Calculations on CrHfN [P4/nmm] (ε_[001] = +1%, uniaxial) with rMS-RPBEl yield a mean atomic volume of 12 Å^3/atom.
Calculations on C8O4Te2 [Pnnm] with r2SCAN+D4 yield a mean atomic volume of 16 Å^3/atom.
With r²SCAN, we obtain for BiSbO4 (bismuth antimonate) [Cmc21] a mean atomic volume of 13 Å^3/atom. Experimentally, BiSbO4 (C2/c) has a volume of 12.86 Å³/atom (293 K, diffraction).
With r²SCAN, we obtain for Cu3CS4 [I-42m] (-1% uniaxial strain along [001]) a cell length a of 5.045 Å, a lattice parameter c of 9.618 Å, a calculated density of 4.489 g/cm³, a mean nearest-neighbour distance of 2.011 Å, a shortest bond length from S to its first coordination sphere of 1.858 Å and a longest S–neighbour distance in the first coordination sphere of 1.858 Å.
With r²SCAN, we obtain for VSi2 (vanadium disilicide) [Pnma] a heat of formation of -0.3 eV per atom. Experimentally, VSi2 (P6222) has a formation enthalpy of -122 kJ/mol (298 K, Knudsen effusion mass spectrometry).
With r2SCAN+D4, we obtain for B4 magnesium sulphide (B4-type starting model) a theoretical band gap of 4.2 eV.
Calculations on ScCuBe2Te4 [I-42m] with DD-r2SCANH yield a theoretical lowest direct bandgap of 2.295 eV.
Calculations on scheelite gadolinium orthoniobate with PBEsol (remark: doubtful) yield a m_e* of 6.06 m_e.
Calculations on GaIn5P4Sb2 [Cm] (-0.8% (001) biaxial strain) with HSE06 yield a theoretical band gap of 0.5 eV.
With MACE-MPA-0 (machine-learned potential), we obtain for ordered SrPtSi0.5Ge2.5 [Amm2] a mean atomic volume of 21 Å^3/atom.
Calculations on Ga2B4N3P3 [P3m1] with PET-MAD-S 1.6 (machine-learned potential) yield a heat of formation of -0.3 eV per atom.
With r²SCAN, we obtain for PtCoLaSi2 [P4/nmm] a heat of formation of -0.9 eV per atom.